Computed values

When CaCs2ClI3(010) [Immm] (12.1 Å thick layer) is calculated with vdW-DF-C09, the electron affinity is 1.30 eV.
When Al4PAs3(11-20) [P3m1] (9.9 Å thick layer) is calculated with DFT (LDA), the electron affinity is 3.98 eV.
When a 2D sheet of WSTe [Pmma] (3 ML) is calculated with DFT (r2SCAN), the electron affinity is 3.84 eV.
When the (001) surface of Na4InBr5 [I4/m] (12.2 Å film) is calculated with hybrid DFT (HSE06), the electron affinity is 1.49 eV.
We ran TM on a 2D sheet of Nb3TeI7 [P3m1] (2 ML) (remark: doubtful) and found that its electron affinity is 4.11 eV.
We ran hybrid DFT (HSE06) on RbBS2(10-10) [R-3c] (7.6 Å thick layer) and found that its electron affinity is 1.53 eV.
We ran DFT (r2SCAN) on the (100) surface of Co2Ge3O8 [C2/m] (9.5 Å film) (remark: doubtful: the cells may be in different spin or electronic states, so their differences needn't come from the stated change) and found that its electron affinity is 3.86 eV.
We ran hybrid DFT (HSE06) on the (11-20) surface of EuAuAs [P63/mmc] (8.8 Å film) (remark: doubtful) and found that its electron affinity is 3.45 eV.
We ran LAK on a 2D sheet of MoWS3Se [P2/m] (1L) (remark: doubtful) and found that its electron affinity is 3.74 eV.
We ran TASK on BiAl2SbO8(010) [Cmmm] (9.8 Å thick layer) and found that its electron affinity is 6.38 eV.
When double perovskite IrLa2MgO6(010) (11.2 Å thick layer) is calculated with DFT (r2SCAN), the electron affinity is 4.26 eV.
When Zn2MgSSe2(11-20) [P3m1] (6.0 Å thick layer) is calculated with DFT (r2SCAN), the electron affinity is 3.25 eV.
Experiment gives InSe (layered, R3m) an electron affinity of 4.45 eV (few layers). We ran HSE06@PBE on a sheet of epsilon-InSe [P-6m2] (1 layer) and found that its electron affinity is 4.09 eV.
When CoZr2S4(010) [Cm] (8.9 Å thick layer) is calculated with DFT (r2SCAN) (remark: doubtful), the electron affinity is 4.54 eV.
When PdNaKS2(010) [Cmc2_1] (16.5 Å thick layer) is calculated with DFT (r2SCAN), the electron affinity is 3.35 eV.
When VNaCs2O4(010) [P2_1/m] (12.3 Å thick layer) is calculated with r²SCAN+D3(BJ), the electron affinity is 1.21 eV.
When the (010) surface of Co2P2O7 [P21/c] (4.8 Å film) is calculated with DFT (PBEsol) (remark: not the ground state), the electron affinity is 5.72 eV.
We ran HISS on V substituting for Pt (next to 3 Se and 3 Te) in a sheet of Pt3Se4Te2 (1 in 9) (remark: doubtful) and found that its electron affinity is 5.09 eV.
We ran N12 on the (100) surface of Be4CdTe5 [I-4m2] (8.1 Å film) and found that its electron affinity is 3.09 eV.
We ran hybrid DFT (HSE06) on a 2D sheet of SrGe2As2 and found that its electron affinity is 3.42 eV.
When GaCs3F6(11-20) [R-3] (13.4 Å thick layer) is calculated with HISS+SOC, the electron affinity is 1.16 eV.
When BeCsBr3(010) [Cmc2_1] (14.2 Å thick layer) is calculated with N12-SX (remark: doubtful: the cells may differ in a second way, such as a distortion that only some of them made, so their differences needn't come from the stated change), the electron affinity is 1.34 eV.
We ran PBE0@PBE on vacancy-ordered double perovskite SnCs2Br6(111) (6.2 Å thick layer) and found that its electron affinity is 3.85 eV.
We ran DFT (r2SCAN) on HgMnK2Cl6(110) [P-1] (10.8 Å thick layer) (remark: not the ground state) and found that its electron affinity is 4.29 eV.